With derived from HSE06 under pressure (with r²SCAN's cells and pressures), we obtain for Rh2O3 (Immm, #71) a decrease in the difference between the HSE06 minimum direct and fundamental gaps for a 1% volume expansion of 0.000 meV.

With r2SCAN, we obtain for Sn4Si (P2/m, #10) an enthalpy of formation of 0.06 eV/atom.

With r²SCAN+U, we obtain for Cr2P2O7 (C2/m, #12) a maximum on-site magnetic moment of 3.12 Bohr magnetons, a saturation magnetization of 0.00 T and a magnetic energy difference ΔE = E_other − E_FM (lowest-energy other order) of -7 meV per magnetic atom.

Calculations on the (100) surface of MgV6O15 (Cm) with r2SCAN yield a specific surface energy of 0.42 J m-2.

Calculations on V2La2Ge3 (Immm, #71) with r2SCAN yield a volume of 22.3 A^3/atom.

With r2SCAN, we obtain for CaNa4SI4 (I4/mmm, #139) a bulk modulus of 22 GPa.

Calculations on Ti6NiN7 (C2/m, #12) with r2SCAN yield a total magnetic moment per atom of 0.00 Bohr magnetons per atom.

Calculations on Zr3CO4 (R-3m) with r²SCAN+rVV10 yield a ρ_calc of 6.28 g/cm^3, an energy relative to competing phases of 115 meV atom⁻¹ and an energy of cohesion of 7.63 eV/atom.

Calculations on BaTlF5 (P2_12_12_1, #19) with HSE06 yield a computed direct band gap of 4.39 eV.

With r2SCAN, we obtain for Ru2CrGa (Fm-3m) an enthalpy of formation of -0.21 eV/atom.

When YCu2 (Imma) is measured, the volume is 18.07 Å³/atom (diffraction). Calculations on YCu2 (P6/mmm) with r2SCAN yield a volume of 18.2 A^3/atom.

Calculations on Fe3Pd (Fm-3m) with r2SCAN yield a bulk modulus of 179 GPa.

With r²SCAN+rVV10, we obtain for BiMg3O5 (P-1) a volume of 11.2 A^3/atom.

Calculations on Mn2RhO6 (P-31m) with r2SCAN (remark: the magnetic order is undecided) yield a maximum on-site magnetic moment of 2.35 Bohr magnetons, a saturation magnetization of 0.00 T, a Fermi-level spin polarization magnitude of 0.00 % and a magnetic energy difference ΔE = E_other − E_FM (lowest-energy other order) of -28.9 meV per magnetic atom.

Calculations on AlCuLa(30-31) (P-62m, #189) with r²SCAN+rVV10 yield a specific surface energy of 1.34 J m-2.

Calculations on VAsO4 (I4_1md, #109) with r²SCAN+U yield a bulk modulus of 223 GPa.